DFT results

Q: What does OFR2 give for LiZn₂ScO₄ (I-42m)?
A: The calculated direct band gap is 2.822 eV.

Task: estimate the evGW@r2SCAN result for ordered Mg₀.₅Zn₀.₅O (R3m).
Answer: calculated direct band gap 4.357 eV
Experiment gives Mg0.5Zn0.5O (alloy, P63mc) a band gap of 4.5 eV (film).